Calculated properties

With optB88-vdW, we obtain for PtCuAl4 (No. 97) a volume of 16.1 Å³/atom.
With GGA-PBE, we obtain for Ta2Si (No. 140) a volume of 16.2 Å³/atom.
With GGA-PBEsol, we obtain for BaB2H2 (No. 164) a volume of 10.9 Å³/atom.
Calculations on hcp Hf (No. 194) with PET-OMAD-S (machine-learned potential) yield a volume of 21.7 Å³/atom. Measurements on it find a volume of 22.35 Å³/atom (diffraction).
With LDA, we obtain for ScInN2 (No. 160) a volume of 14.5 Å³/atom.
Calculations on Mg2AgAuSb2 (P-4m2) with LDA yield a volume of 21.8 Å³/atom.
With PET-OMAD-S (machine-learned potential), we obtain for calcite CaCO3 (R-3c) (+3% uniaxial strain along [0001]) a volume of 12.3 Å³/atom. As measured, unstrained CaCO3 (R-3c) has a volume of 12.25 Å³/atom (297 K, diffraction).
With GGA-PBEsol, we obtain for Ti2CN (No. 123) a volume of 9.6 Å³/atom.
With MACE-MPA-0 (machine-learned potential), we obtain for WTaSi (No. 46) a volume of 15.0 Å³/atom.
Calculations on half-Heusler ScAuSn (No. 216) with WC yield a volume of 22.2 Å³/atom. In experiments on it, the volume is 22.04 Å³/atom (diffraction).
Calculations on NiAs-type VP (P63/mmc) with GGA-PBEsol yield a volume of 12.9 Å³/atom. In the lab, it shows a volume of 13.62 Å³/atom (diffraction).
Calculations on CsAu (No. 221) ((110) biaxial strain, ε = +2.4%) with GGA-PBEsol yield a volume of 36.9 Å³/atom. In the lab, unstrained CsAu (Pm-3m) shows a volume of 38.71 Å³/atom (diffraction).
Calculations on BeZnS2 (No. 115) (-2.4% [100] uniaxial strain) with PET-OMAD-S (machine-learned potential) yield a volume of 16.4 Å³/atom.
With GGA-PBEsol, we obtain for antifluorite Li2O a volume of 8.0 Å³/atom. Experiment gives it a volume of 8.23 Å³/atom (diffraction).
With GGA-PBEsol, we obtain for Al3NP2 (No. 44) a volume of 16.5 Å³/atom.
Calculations on CuGaS2 (No. 166) with GGA-PBEsol yield a volume of 19.0 Å³/atom. In experiments on CuGaS2 (I-42d), the volume is 18.75 Å³/atom (diffraction).
Calculations on AuCu3-type YPt3 with GGA-PBEsol yield a volume of 16.8 Å³/atom. When it is measured, the volume is 16.93 Å³/atom (diffraction).
With r²SCAN, we obtain for CrB-type NiB ((001) biaxial strain, ε = +2%) a volume of 8.1 Å³/atom. In the lab, unstrained NiB (Cmcm) shows a volume of 8.02 Å³/atom (diffraction).
With GGA-PBEsol, we obtain for GeSiC2 (No. 160) ((0001) biaxial strain, ε = +2.4%) a volume of 12.1 Å³/atom.
With PBEsol+D3, we obtain for 2H-SnS2 (P-3m1) (-0.75% uniaxial strain along [1-100]) a volume of 21.7 Å³/atom.
Calculations on Zn2SSe (P-4m2) (-3% biaxial strain in the (001) plane) with Stillinger-Weber (force field) yield a volume of 20.9 Å³/atom.
With PET-OMat-S (machine-learned potential), we obtain for antiperovskite Sr3NSb (Pm-3m) a volume of 28.4 Å³/atom.
Calculations on AlAs (at a pressure of 2 GPa) with GFN1-xTB (tight binding) yield a volume of 21.1 Å³/atom. Experiment gives AlAs (F-43m) at ambient pressure a volume of 22.67 Å³/atom (diffraction).
With r²SCAN, we obtain for rhombohedral GeTe (at a pressure of 4 GPa) a volume of 25.3 Å³/atom. In experiments on GeTe (Fm-3m) at ambient pressure, the volume is 27.27 Å³/atom (diffraction).